DFT results

magnesium vanadium nitride (MgVN2) [R-3m]; r²SCAN; magnetic moment 0.00 μB per atom
SnBrF3 [P4/nmm]; rev-vdW-DF2; density 4.27 g/cm³
AuTlPo [Pmma]; HSE06 with spin-orbit coupling; band gap by HSE06 with spin-orbit coupling 0.00 eV; inversion energy by HSE06 (negative if inverted) 0.75 eV; topological band gap by HSE06 0.00 eV
double perovskite Ba2CaTeO6; a calculation of effective masses (r²SCAN on HSE06's structure, without spin-orbit coupling); mean hole mass 2.49 mₑ; density-of-states mass of the electrons 0.48 mₑ; electron mass in the lightest direction 0.49 mₑ; electron mass in the heaviest direction 0.49 mₑ; electrons' distance to the next band at their edge 1.03 eV; density-of-states mass of the holes 7.91 mₑ
SrBrCl [P4/nmm]; PBEsol; density 4.09 g/cm³
Li-Rh-Ga compound Li2RhGa [F-43m]; PBEsol with the coupling to phonons; Sommerfeld coefficient γ 3.89 mJ/(mol K²)
PrPd2Bi [Fm-3m]; PBEsol (remark: 4f levels left out); calculated band gap 0.00 eV
Cs2TeS2 [Cmc2_1]; r²SCAN+rVV10; depth of the polar well 80.2 meV per atom; barrier to reversing the polarisation 80.2 meV per atom
Ni11P4 [P1]; r²SCAN, from the Fermi surface; mean plasma frequency 2.47 eV
Cd3TeO6 [R3]; r²SCAN; electron effective mass 0.22 electron masses
ThAsSe [I4/mmm]; r²SCAN+rVV10; formation energy -1.66 eV per atom
strontium gallium aluminum oxide (Sr4Ga3Al3O13) [P-43n]; r²SCAN; volume 16.7 Å³ per atom
Nb8S [Amm2]; r²SCAN; spin polarisation of the current, negative for the minority spin 0.0 %; lowest plasma frequency of any direction 2.28 eV; highest plasma frequency of any direction 5.83 eV; resistivity times mean free path 8.7 10⁻¹⁶ Ω m²; product of resistivity and mean free path along the best axis 6.0 10⁻¹⁶ Ω m²; resistivity times mean free path, along the worst axis 34.1 10⁻¹⁶ Ω m²
La-Pt compound LaPt5 [P6/mmm]; r²SCAN; volume 18.7 Å³ per atom; vs measured: volume = 18.42 Å³/atom (diffraction)
GeNbTe [Immm]; r²SCAN; density 7.85 g/cm³; cohesive energy 4.59 eV/atom; states at Fermi level 0.16 per eV per atom
SnI2 (tin(II) iodide) [Pmma]; optB86b-vdW; formation energy -0.50 eV per atom; vs measured: SnI2 (C2/m): formation enthalpy = -143.9 kJ/mol (298.15 K)
HgBr2 (mercuric bromide) [P-3m1]; r²SCAN+rVV10; density 6.80 g/cm³; energy above competing phases 19 meV/atom; cohesive energy 1.76 eV/atom; vs measured: HgBr2 (Cmc21): cohesive energy = 109.1 kcal/mol (298 K); HgBr2 (rhombic, Cmc21): density = 6.05 g/cm³
Li2Cu2ZrS4 [C2/m]; r²SCAN; magnetic moment 0.00 μB per atom
MgAl2Te2S2 [R-3m]; r²SCAN+rVV10; hole mass in the heaviest direction 2.89 mₑ; holes' distance to the next band at their edge 0.00 eV; electrons' least distance to the next band, among the states near their edge 0.16 eV; holes' least distance to the next band, among the states near their edge 0.00 eV; complexity factor of the electrons 9.7
rhombohedral KIO3 [R3m]; r²SCAN+rVV10; magnetic moment 0.00 μB per atom
tin rhenium selenide (Sn2Re6Se11) [R-3c]; r²SCAN; magnetic moment 0.00 μB per atom
PdTeI [P4_2/mmc]; r²SCAN+rVV10, from the optical spectrum; plasma energy of the free electrons 4.01 eV
rubidium platinum hydride (Rb2PtH4) [I4/mmm]; r²SCAN; formation energy -0.48 eV per atom
KCu2S2 [P-3m1]; r²SCAN; density 3.97 g/cm³; energy above competing phases 33 meV/atom; states at Fermi level 0.73 per eV per atom